* Ce3Ga3Ge2O10S3 (P-62c): DFT (PBEsol) net moment 0.1 μB/atom
* MoOCl2 (C2/m): PBE+D3 net moment 0.0 μB/atom
* GaTiCo2 (No. 225): r2SCAN0 (remark: in its own antiferromagnetic order) net moment 0.0 μB/atom; vs measured: saturation moment per atom = 0.1875 μB
* TaNi3 (P21/m): HSEsol net moment 0.0 μB/atom
* Sr2V3O18Se5 (No. 62): DFT-LDA (remark: in its own antiferromagnetic order) net moment 0.0 μB/atom
* Co3CeB2 (No. 191): HSEsol net moment 0.0 μB/atom
* L21 AlZrNi2: r2SCAN+D4 net moment 0.0 μB/atom
* Eu3S4 (No. 220): optB88-vdW net moment 2.7 μB/atom
* Ni2P (P-62m): DFT-LDA net moment 0.0 μB/atom
* rock-salt EuTe (No. 225): HSE06 hybrid DFT (remark: in its own antiferromagnetic order) net moment 0.0 μB/atom
* MnSiO3 (No. 14): DFT (PBEsol) (remark: in its own antiferromagnetic order) net moment 0.0 μB/atom
* L12 AlZr3: vdW-DF3-opt2 net moment 0.0 μB/atom
* Fe4O5 (Cmcm): DFT-LDA (remark: in its own antiferromagnetic order) net moment 0.0 μB/atom
* olivine-type NiLiPO4: HSEsol (remark: in its own antiferromagnetic order) net moment 0.0 μB/atom
* perovskite FeYbO3: HSEsol (remark: in its own antiferromagnetic order) net moment 0.0 μB/atom; vs measured: saturation moment per atom = 0.009 μB (orthoferrite, in a saturating field, weak ferromagnetic moment of canted antiferromagnet)
* Mo2S3 (No. 11): r2SCAN meta-GGA net moment 0.0 μB/atom
* YbB6 (No. 221): revPBE+D3 net moment 0.0 μB/atom
* CuCaP2O7 (No. 14): r2SCAN+D4 (remark: in its own antiferromagnetic order) net moment 0.0 μB/atom
* VNaSi2O6 (No. 15): r2SCAN+rVV10 (remark: in its own antiferromagnetic order) net moment 0.0 μB/atom
* half-Heusler FeNbSb: AM05 net moment 0.0 μB/atom
* orthorhombic CoP: revPBE net moment 0.0 μB/atom
* pyrite-type RhSe2: LAK net moment 0.0 μB/atom
* fct PtFe: B3LYP net moment 1.8 μB/atom; vs measured: net moment = 1.7 μB/atom
* B2 RuZr: DFT (PBEsol) net moment 0.0 μB/atom